Computed values

ordered Sc0.25In0.75N in P3m1, No. 156, +1.6% biaxial strain parallel to (0001), zero out-of-plane strain by DFT-HSE06 → calculated smallest direct gap 1.483 eV
GaAl3B4N8 in Pmm2, No. 25 by HSE06@PBE → calculated smallest direct gap 3.713 eV
TiGe in F-43m by GW (G₀W₀@PBE) (remark: doubtful: the step to a band edge, which was taken from another method's bands, may not hold here) → calculated smallest direct gap 0.370 eV
AgLiZnS2 in I-4m2, No. 119, fixed KLiZnS2 cell by HSE06@PBE → calculated smallest direct gap 1.614 eV
NaLiTaNbSe6 in R3, No. 146 by PBE0@PBE → calculated smallest direct gap 1.969 eV
Pb2HfZrO6 in P4/mmm, No. 123 by mBJ → calculated smallest direct gap 3.485 eV
wurtzite InP in P63mc by DFT-PBE → calculated smallest direct gap 0.491 eV [experiment: InP (P63mc): band gap 1.42 eV (nanostructure, 300 K, photoluminescence)]
TiO2 in I41/amd, No. 141, fixed HfO2 cell by DFT-PBE → calculated smallest direct gap 1.971 eV [experiment: unstrained TiO2 (anatase, I41/amd): smallest direct gap 3.5 eV]